We ran DFT (PBEsol) on cubic LaLi$_2$ in Fd-3m, #227 and found that its E$_f$ is 0.12 eV/atom.
When monoclinic NiMnO$_2$ in P2/m, #10 is calculated with PET-OMat-S (machine-learned potential), the V/N is 10.5 Å3/atom.
We ran PET-OMAD-S (machine-learned potential) on tetragonal ordered Mg$_{0.6}$Cd$_{0.4}$O in I4/mmm, #139 (biaxial ε$_∥$ = -1.2%, (100) plane) and found that its V/N is 11.0 Å3/atom.
When TiZr2TaSi4 in Pmm2 is calculated with PET-OMat-S (machine-learned potential), the E$_f$ is -0.45 eV/atom.
When a two-dimensional crystal of molybdenum(IV) selenide is calculated with DFT (PBEsol), the vacuum work function is 5.03 eV.
When a sheet of WMoS4 (-1.5% biaxial strain in its plane) is calculated with LDA+SOC, the conduction band minimum below the vacuum level is 4.26 eV.
When orthorhombic ordered Sn$_{0.125}$Si$_{0.875}$ in Pmm2, #25 is calculated with r2SCAN meta-GGA, the bulk modulus B$_0$ is 87 GPa.
We ran r2SCAN meta-GGA on cubic cobalt metal in Fm-3m, #225 and found that its V/N is 10.9 Å3/atom. As measured, it has a volume of 11.17 Å³/atom (diffraction).
When cubic bismuth antimonide in Fm-3m, #225 is calculated with RPBE (remark: doubtful: it includes the strain energy of another functional's geometry), the relative energy E$_{rel}$ (reference: P2/m structure) is 31.58 meV atom⁻¹.
We ran DFT (PBE) on tetragonal V$_3$C$_2$F in P-4m2, #115 (biaxial ε$_∥$ = -2.4%, (001) plane) and found that its V/N is 10.1 Å3/atom.
When monoclinic ordered Au$_2$PbP$_{1.5}$Sb$_{0.5}$ in Cm, #8 is calculated with PET-MAD-S 1.6 (machine-learned potential), the bulk modulus B$_0$ is 66 GPa.
When rhombohedral C$_3$Si$_2$ in R3m, #160 is calculated with DFT (PBEsol), the calculated energy gap is 0.20 eV.
When monoclinic PbSn$_3$Ge$_4$Si$_4$ in Cm, #8 (+0.5% [010] uniaxial strain) is calculated with r2SCAN meta-GGA, the cell parameter a is 13.82 Å, the b is 4.200 Å, the unit-cell edge length c is 11.87 Å, the density is 5.152 g cm⁻³, the avg. NN distance r$_{NN}$ is 2.474 Å and the min. Ge–1NN distance is 2.385 Å.
When orthorhombic Mo$_2$W$_2$TaHf in Imm2, #44 is calculated with PET-MAD-S 1.6 (machine-learned potential), the lowest zone-center optical phonon frequency (negative if imaginary) is 123.4 cm^-1.
We ran DFT (PBEsol) on BaSrTi2O6 in P4/mmm and found that its V/N is 12.2 Å3/atom.
We ran PBE+D3(BJ) on Sn3S2Se4 in C2/m (+1.5% biaxial strain in the (100) plane) and found that its V/N is 24.9 Å3/atom.
We ran DFT (PBE) on RbLaS2 in R-3m ([0001] axis strained by +1.6%, remaining dimensions unchanged) and found that its effective mass of electrons is 0.67 mₑ.
When orthorhombic ordered Sc$_{0.8}$In$_{0.2}$N in Immm, #71 (biaxial ε$_∥$ = -0.8%, (010) plane) is calculated with DFT (PBE), the cell parameter a is 3.196 Å, the b is 4.571 Å, the unit-cell edge length c is 15.91 Å, the density is 5.209 g cm⁻³, the avg. NN distance r$_{NN}$ is 2.228 Å and the min. Sc–1NN distance is 2.198 Å.
When tetragonal HfV$_2$CN$_2$ in I4/mmm, #139 is calculated with WC (remark: doubtful: it includes the strain energy of another functional's geometry), the E$_f$ is -0.95 eV/atom.
When tetragonal MgSnCd$_2$O$_4$ in P4mm, #99 (P = 7.5 GPa) is calculated with HSE03, the calculated minimum vertical band gap is 1.820 eV.
We ran r2SCAN+rVV10 on trigonal AlB$_2$As$_3$ in P3m1, #156 (biaxial ε$_∥$ = +0.8%, (0001) plane) and found that its V/N is 17.4 Å3/atom.
We ran DFT-LDA on cubic dipotassium monoxide in Fm-3m, #225 and found that its effective mass of electrons is 0.39 mₑ.
When monoclinic SnTi$_2$O$_6$ in C2, #5 (biaxial ε$_∥$ = +2%, (001) plane) is calculated with r2SCAN meta-GGA, the V/N is 18.4 Å3/atom.
We ran mBJ on Na2AlInSi4O12 in C2 (-1.2% biaxial strain in the (001) plane) and found that its directionally averaged hole effective mass (harmonic mean) is 2.916 mₑ.
We ran PBE+D3(BJ) on monoclinic ordered WS$_{1.5}$Se$_{0.5}$ in Cm, #8 (biaxial ε$_∥$ = -1%, (100) plane) and found that its maximum first-shell S–neighbour separation r$_{max}$ is 2.408 Å and its out-of-plane strain normal to (100) is 0.541 %.
When tetragonal InTlClBr in P4mm, #99 is calculated with DFT-LDA, the calculated energy gap is 1.02 eV.
We ran MACE-MPA-0+D3(BJ) (machine-learned potential) on NbS2Cl2 in C2/m (-1.2% uniaxial strain along [001]) and found that its V/N is 21.5 Å3/atom. Experimentally, unstrained NbS2Cl2 (C2/m) has a volume of 21.75 Å³/atom (diffraction).
When tetragonal barium manganese arsenide in I4/mmm, #139 (biaxial ε$_∥$ = -1%, (001) plane) is calculated with DFT-LDA, the magnetization M is 0.00 Bohr magnetons per atom.
We ran DFT (PBE) on monoclinic ScSb$_3$Se$_2$Te$_4$ in Pm, #6 (remark: doubtful) and found that its effective mass of electrons is 0.26 mₑ.
When monoclinic Y$_2$GeSiO$_7$ in Cm, #8 (biaxial ε$_∥$ = +1%, (010) plane) is calculated with HSE06@PBE, the calculated minimum vertical band gap is 6.116 eV.
We ran DFT-LDA on trigonal ZnCd$_2$S$_2$Se in P3m1, #156 (biaxial ε$_∥$ = +1.5%, (0001) plane) and found that its calculated energy gap is 0.52 eV.
We ran DFT (PBE) on BaMo2As2 in I4/mmm and found that its V/N is 22.4 Å3/atom.